Simulation summary

Within PET-OMat-S (machine-learned potential), VCd2ScO6 (P4/mmm, no. 123) is found to have a lowest zone-center optical phonon frequency (negative if imaginary) of -433.5 cm-1.
CsCl-type cesium auride (Pm-3m, no. 221) was studied in PBE, where its average volume per atom equals 42.1 Å3/atom. Experiment gives it a volume of 38.60 Å³/atom (293 K, diffraction).
ZrSiN2O (Cm, no. 8) was studied in LDA, where its conduction-band effective mass equals 1.12 m₀.
B3Al3N4P2 (Cm, no. 8) was studied in PET-OMat-S (machine-learned potential) (remark: without LO-TO splitting), where its highest optical phonon frequency at Γ equals 1176 cm-1.
Ba2ZrSnO6 (P4/mmm) was studied in MACE-MPA-0 (machine-learned potential), where its isotropic shear modulus μ (Hill approximation) equals 82.98 GPa, its modulus of elasticity (Hill average) equals 207.5 GPa, its elastic stiffness c11 equals 250.3 GPa, its elastic stiffness c12 equals 91.18 GPa, its elastic stiffness c13 equals 77.97 GPa and its elastic stiffness c33 equals 251.9 GPa.
Within rev-vdW-DF2, PbHfCSn (P3m1) is found to have an average volume per atom of 22.6 Å3/atom.
Within HSE06@PBE, SnSi2O6 (C222, no. 21) (+1.2% axial strain in the [010] direction) is found to have a calculated Eg^dir of 5.131 eV.
hcp Au (P63/mmc) was studied in WC, where its calculated band-gap energy equals 0.00 eV. In experiments on Au (phase not stated), the band gap is 0 eV (a metal, no gap).